Within r2SCAN meta-GGA, Cu1 Ga1 O2 [P3m1] is found to have a calculated band gap E_g of 0.00 eV. When Cu1 Ga1 O2 (Pna21) is measured, the band gap is 1.47 eV (powder, diffuse reflectance absorption edge).